First-principles data

Q: What does DD-r²SCANH with spin-orbit coupling give for chalcopyrite CuAlTe2?
A: The calculated VBM–CBM gap is 2.20 eV.
Experiment gives CuAlTe2 (I-42d) a band gap of 2.06 eV (chalcopyrite, 300 K).

Q: What does G0W0 with spin-orbit coupling give for wurtzite InAs (P6_3mc)?
A: The calculated VBM–CBM gap is 0.30 eV.
When InAs (wurtzite, P63mc) is measured, the band gap is 0.48 eV (nanostructure, 10 K, polarized photocurrent spectroscopy).

Task: estimate the HSE06 result for Hg2SnSiP4 (I-42m).
Answer: calculated VBM–CBM gap 0.53 eV

Task: estimate the r²SCAN result for Ni3RhGe4 (Pm).
Answer: calculated VBM–CBM gap 0.00 eV

Task: estimate the r²SCAN result for TiMo2AlC2 (P63/mmc).
Answer: calculated VBM–CBM gap 0.00 eV

Task: estimate the HSE06 result for AgSbSe (Pnma).
Answer: calculated VBM–CBM gap 0.61 eV

Task: estimate the HSE06 result for CuNb3O8 (P2_1/c).
Answer: calculated VBM–CBM gap 1.78 eV
As measured, it has a band gap of 1.3 eV (300 K).

Task: estimate the r²SCANh result for PbZn7In16O32 (P-43m).
Answer: calculated VBM–CBM gap 1.98 eV

Q: What does r²SCANh give for Be15CdSi16As16P16 (P1)?
A: The calculated VBM–CBM gap is 1.79 eV.

Task: estimate the r²SCAN0 result for Ca7Hg(O2)8 (P1).
Answer: calculated VBM–CBM gap 4.65 eV

Task: estimate the r²SCAN result for Si19Te8 (R3c).
Answer: calculated VBM–CBM gap 1.12 eV

Q: What does G0W0 with spin-orbit coupling give for ScSbS3 (Pnma)?
A: The calculated VBM–CBM gap is 2.28 eV.

Task: estimate the r²SCANh result for Ag8Hg3Ge4OsTe8S8 (P1).
Answer: calculated VBM–CBM gap 0.00 eV

Task: estimate the HSE06+D3 result for Tl2SnCl4F2 (I4/mmm).
Answer: calculated VBM–CBM gap 4.65 eV

Q: What does HSE06 give for Ba15CaHf4Ti12O48 (R3m)?
A: The calculated VBM–CBM gap is 4.30 eV.

Q: What does HSE06 give for Zn5SeS4 (I-4m2)?
A: The calculated VBM–CBM gap is 3.05 eV.